Simulation summary

CoVOF5 (P31, no. 144)
functional: PBE+U
maximum spin magnetic moment on a single atom: 2.790 μB

HfTi3O8 (Immm, no. 71)
functional: MACE-MPA-0 (machine-learned potential)
formation energy per atom: -3.3 eV per atom

Co3Pd3Sb2 (P4mm, no. 99)
functional: PBEsol
cell volume per atom: 14 Å^3/atom

TlGeI3 (R3m, no. 160), at the lattice parameters of CsGeI3
functional: HSE06@PBE
computed lowest direct band-gap energy E_dir: 1.180 eV

Nowotny–Juza LiZnN, +1.6% biaxial (110) strain at constant perpendicular cell length
functional: HSE06@PBE
computed E_gap: 1.7 eV
lab value: unstrained LiZnN (F-43m): band gap 1.98 eV (photoacoustic spectroscopy)

HfZrN2 (C2/m), -3.6% uniaxial strain along [010], other dimensions held
functional: CHGNet 0.3.0 (machine-learned potential)
energy difference ΔE with respect to the unstrained lattice: 14.07 meV atom⁻¹
tension-positive uniaxial stress: -11.02 GPa

TiZrS4 (P3m1, no. 156), under uniaxial strain of -0.75% in the [11-20] direction
functional: GLLB-SC
mh* (harmonic average over directions): 0.452 m0

AuPdGa2 (Fm-3m, no. 225)
functional: PBE
lowest optical-branch frequency at the BZ center (negative for an imaginary mode): 79.27 1/cm

TbCdAs (P-6m2, no. 187), at the lattice parameters of TbInAs
functional: PBEsol
density of states N(E) averaged over approximately EF ± 0.2 eV: 2.854 states/eV per atom
mean magnitude of the group velocity on the Fermi surface: 0.630 10⁵ m/s
spin polarisation in the vicinity of the Fermi level: -90.58 %
maximum spin magnetic moment on a single atom: 5.647 μB

LaBi2FeO6 (R3, no. 146), at a pressure of 20 GPa
functional: LDA
magnetic moment: 0.5 μB/atom

SrFeO2 (P4/mmm, no. 123)
functional: PBEsol
cell volume per atom: 13 Å^3/atom
lab value: volume 13.84 Å³/atom (diffraction)

NaYGe2O6 (P4/mmm), at 4 GPa
functional: PBEsol
me*: 0.23 m0

Ni2Ge (P63/mmc, no. 194), under biaxial strain of +1% in the (0001) plane
functional: BLYP
density of states N(E) averaged over approximately EF ± 0.2 eV: 0.682 states/eV per atom
energy difference ΔE with respect to the unstrained lattice: 2.148 meV atom⁻¹
mean in-plane stress (negative in compression): 2.781 GPa

PbSnO2 (P4/nmm), +1.6% biaxial strain in the (001) plane, other dimensions held
functional: PET-OMAD-S+D3(BJ) (machine-learned potential)
energy difference ΔE with respect to the unstrained lattice: 4.795 meV atom⁻¹
mean in-plane stress (negative in compression): 2.642 GPa

Rb5PI2 (P4/mmm)
functional: PBE+D3(BJ)
unit cell dimension a: 6.091 Å
cell parameter along the c axis: 11.94 Å
density: 2.669 g cm⁻³
average nearest-neighbor distance: 3.545 Å
smallest first-neighbour distance of phosphorus: 3.754 Å
maximum first-shell bond length around phosphorus: 3.754 Å

LiAgTaNbO6 (R3, no. 146), under uniaxial strain of -1% in the [1-100] direction
functional: PBE
remark: doubtful
mh* (harmonic average over directions): 1.901 m0

GeSi3O8 (P2/m, no. 10)
functional: WC
computed E_gap: 3.5 eV

HfWSe5 (I4mm, no. 107), at a pressure of 3 GPa
functional: PBE
(V − V0)/V0: -8.186 %

NaCl-type GdN, under biaxial strain of -3% in the (001) plane
functional: PBE
magnetic moment: 3.5 μB/atom
lab value: unstrained GdN (Fm-3m): saturation moment per atom 3.5 μB

Cs3NbO8 (I-42m, no. 121), at the lattice parameters of Rb3NbO8
functional: PBEsol
remark: without LO-TO splitting
top zone-centre optical mode: 917 1/cm

La2CoTi3O10 (I-4m2, no. 119)
functional: PBEsol
magnetic moment: 0.2 μB/atom

SrYNiO4 (Pnma)
functional: PBE+U
unit cell dimension a: 6.574 Å
length of lattice vector b: 5.577 Å
cell parameter along the c axis: 9.789 Å

ZrNCl, freestanding sheet, uniaxial strain εyy = -0.75%, y in-plane and ⊥ shortest lattice vector
functional: PBE0@PBE
IP: 7.7 eV

ScInGa2O6 (Cm, no. 8), under biaxial strain of +2% in the (001) plane
functional: PBEsol
remark: doubtful
mh* (harmonic average over directions): 2.519 m0

CdSnO2 (P4mm), at 1 GPa
functional: r2SCAN+D3(BJ)
lowest optical-branch frequency at the BZ center (negative for an imaginary mode): 115.3 1/cm

InGaAs2 (R3m, no. 160), at the lattice parameters of InGaP2
functional: PET-MAD-S 1.6 (machine-learned potential)
remark: without LO-TO splitting
top zone-centre optical mode: 283 1/cm

Li2GeTeO6 (R3, no. 146), under biaxial strain of -0.5% in the (11-20) plane
functional: PBE
computed lowest direct band-gap energy E_dir: 1.919 eV
lab value: unstrained Li2GeTeO6 (R3): band gap 4.65 eV (powder, diffuse reflectance)

K3NaCr2O8 (P-3m1), +1% uniaxial strain along [0001]
functional: LDA
remark: doubtful
me*: 4.72 m0

Cd4HgS5 (I-4, no. 82)
functional: PBE
formation energy per atom: -0.6 eV per atom

GaAlN2 (P3m1, no. 156), under uniaxial strain of -1% in the [11-20] direction
functional: PBEsol
avg. transverse strain εT: 0.244 %

RhCo2Pt3 (P4/mmm, no. 123), under uniaxial strain of +1% in the [100] direction
functional: PBE
cell parameter along the c axis: 11.31 Å
density: 15.91 g cm⁻³
average nearest-neighbor distance: 2.659 Å
smallest first-neighbour distance of platinum: 2.642 Å
maximum first-shell bond length around platinum: 2.781 Å
avg. transverse strain εT: -0.288 %

In2Ga2AlAs5 (R3m, no. 160), under biaxial strain of +1% in the (0001) plane
functional: GFN1-xTB (tight binding)
cell volume per atom: 25 Å^3/atom